Calculated properties

Formula & Symmetry & Method & Result & lab value \\
\hline
Cu$_{2}$YSi$_{2}$ & I4/mmm & DFT (PBE) & theoretical density 5.71 g/cm^3; decomposition energy ΔE$_{d}$ (compound minus competing phases) -114 meV/atom; cohesive energy (E$_{coh}$) 4.68 eV/atom; DOS at the Fermi level 0.25 per eV per atom & - \\
CsCo2ClF5 & Cc & r2SCAN meta-GGA & E$_{f}$ -2.25 eV/atom & - \\
SrLa2Ti2O7 & I4/mmm & r2SCAN meta-GGA & volume 13.2 Å3/atom & - \\
LiRh3 & Imm2 & DFT (PBE) & rigidity modulus 85 GPa; tensile modulus 220 GPa & - \\
TaZrB$_{4}$ & P6/mmm & DFT (PBE) & theoretical density 9.00 g/cm^3; decomposition energy ΔE$_{d}$ (compound minus competing phases) -20 meV/atom; cohesive energy (E$_{coh}$) 7.41 eV/atom; DOS at the Fermi level 0.22 per eV per atom & - \\
AgAuF8 & C2 & DFT (PBE) & net magnetic moment μ 0.00 Bohr magnetons per atom & - \\
LiAlO2 & P4/nmm & r2SCAN meta-GGA & E$_{f}$ -2.64 eV/atom & LiAlO2 (P41212): formation enthalpy = -1190 kJ/mol (298 K, Kubaschewski's thermochemical tables) \\
Sb$_{2}$O$_{3}$ & Pna2$_{1}$ & DFT (PBE) & theoretical density 3.96 g/cm^3; decomposition energy ΔE$_{d}$ (compound minus competing phases) 68 meV/atom; cohesive energy (E$_{coh}$) 4.17 eV/atom & Sb2O3 (phase not stated): cohesive energy = 4.14 eV per atom (heats of formation); Sb2O3 (valentinite, Pccn): density = 5.67 g/cm³ (listed as specific gravity) \\